r²SCAN+SOC gives LuAl (space group Pm-3m) a V/N of 21.2 Å³ per atom.

DFT-PBEsol predicts that ζ-Nb2O5 has a V/N of 12.0 Å³ per atom. In the lab, Nb2O5 (C2/c) shows a volume of 11.91 Å³/atom (diffraction).

DFT (r2SCAN) gives AlLa (space group Pm-3m) an electronic density of states near the Fermi level (within about 0.2 eV) of 0.297 states/eV per atom, an average v_F of 5.382 10⁵ m/s, a Voigt–Reuss–Hill shear modulus of 32.05 GPa, a VRH-averaged elastic modulus E of 79.62 GPa, an elastic stiffness constant C11 of 71.53 GPa and an elastic stiffness constant C12 of 41.43 GPa.

hybrid DFT (HSE06) gives MgHg2MnTe4 (space group P-4m2) (remark: not the ground state) a magnetic moment of 0.62 Bohr magnetons per atom.

TPSS gives CaMn2P2 (space group P-3m1) ([0001] axis strained uniaxially by +1.5%) an electronic density of states near the Fermi level (within about 0.2 eV) of 0.613 states/eV per atom, a spin polarisation near the Fermi level of 19.18 % and a maximum site-projected spin moment of 2.139 μB. In the lab, CaMn2P2 (P-3m1) shows an ordered moment of 4.2 μB (for Mn, give or take 0.5, at a low temperature, by neutron diffraction, on a single crystal).

HSE06+D3(BJ) gives Lu2PbI2 (space group R-3m) ((0001)-plane biaxial strain: -2.25%, cell clamped out of plane) (remark: doubtful: the gap is so narrow that the bands may be crossed or inverted) a calculated lowest direct bandgap of 0.827 eV.

DFT (r2SCAN) gives MoAl2 (space group Cmcm) (remark: doubtful) an electron-phonon resistivity at 300 K of 43.1 μΩ cm. Experimentally, MoAl2 (phase not stated) has a resistivity of 241 μΩ cm (293 K).

DFT (r2SCAN) predicts that NbAu5 (space group P2/m) has a lattice constant a of 4.397 Å, a length of lattice vector b of 4.006 Å, a c-axis lattice parameter of 6.398 Å, a theoretical density of 16.91 g/cm^3, a mean nearest-neighbour distance of 2.807 Å and a mean bond length at the Nb site for 12-fold coordination of 2.910 Å.

r²SCAN+rVV10 predicts that MgThI4Br2 (space group C2/m) (remark: doubtful: it includes the strain energy of another functional's geometry) has a mixing energy relative to MgThI6 and MgThBr6 in the P-31m structure of 2.091 meV atom⁻¹.

DFT (r2SCAN) gives Pt3Se4S4 (space group R3) a theoretical density of 7.804 g/cm^3, a mean nearest-neighbour distance of 2.291 Å, a lattice constant a of 8.716 Å, a c-axis lattice parameter of 9.988 Å, a mean bond length at the Se site for 3-fold coordination of 2.458 Å and a mean bond length at the S site for 3-fold coordination of 2.395 Å.

PET-OMat-S (machine-learned potential) gives CdSiPBi (space group I212121) (+2.4% uniaxial strain along [010]) (remark: without LO-TO splitting) a highest phonon wavenumber at q = 0 (without LO–TO splitting) of 393 cm⁻¹.

DFT-PBEsol predicts that Cs2CaO2 (space group P-3m1) has a n_∞ (orientational average) of 2.226.

r²SCAN+SOC predicts that LuScAs2O8 (space group I-4m2) has a V/N of 12.1 Å³ per atom.

DFT (r2SCAN) gives Rh2O3(II)-type In2O3 ((010)-plane biaxial strain: +3%, cell clamped out of plane) a min. optical phonon freq. at Γ (imag. as negative) of 92.25 cm⁻¹.

PET-OMat-S (machine-learned potential) predicts that LiBeAs (space group P63/mmc) has an elastic stiffness constant C44 of 16.59 GPa, a ν_VRH of 0.221, a polycrystalline longitudinal sound velocity of 5.465 km s⁻¹, a transverse wave speed c_T in a polycrystalline solid of 3.269 km s⁻¹ and a Θ_D (elastic) of 429.8 K.

DFT-PBEsol gives Sn5S2Te3 (space group Cm) (-1% biaxial strain in the (001) plane) (remark: without LO-TO splitting) a highest phonon wavenumber at q = 0 (without LO–TO splitting) of 207 cm⁻¹.

DFT-PBEsol gives Sn2HfSiO8 (space group Cmmm) a V/N of 11.1 Å³ per atom.

HISS predicts that AlCo2Ga (space group Fm-3m) (remark: without LO-TO splitting) has a highest phonon wavenumber at q = 0 (without LO–TO splitting) of 353 cm⁻¹.

hybrid DFT (HSE06) predicts that Al2ZrO5 (space group Cmcm) (+0.5% biaxial strain in the (001) plane) has a calculated band-gap energy of 6.45 eV.

DFT (r2SCAN) gives SnSi7 (space group Amm2) (+2.25% uniaxial deformation along [001], cell otherwise fixed) a strain energy per atom of 4.983 meV atom⁻¹ and a uniaxial stress (+ tensile, − compressive) of 3.250 GPa.

DFT (LDA) gives W5GeSi4 (space group P4/mmm) (remark: doubtful: it includes the strain energy of another functional's geometry) an E_f of 0.11 eV per atom.

PET-OMat-S (machine-learned potential) predicts that MgCd4S5 (space group Imm2) has a V/N of 25.5 Å³ per atom.

DFT-PBEsol gives Sc2Ni2GeSi (space group P-6m2) a min. optical phonon freq. at Γ (imag. as negative) of -82.77 cm⁻¹.

hybrid DFT (HSE06) gives Cd2SnGeAs4 (space group I-4) a calculated band-gap energy of 0.37 eV.